Calculated properties

crystal  symmetry  functional  E_form [eV per atom]  measured
vanadium silicide (V5Si4)  Pnma  r²SCAN  -0.51  -
Lu-Cu compound LuCu5  F-43m  r²SCAN  -0.18  formation enthalpy = -112.8 kJ/mol (powder, direct synthesis calorimetry)
Nb (niobium metal)  -  r2SCAN+rVV10  0.00  -
Sr3ZnNb2O9  P-3m1  r²SCAN  -3.00  -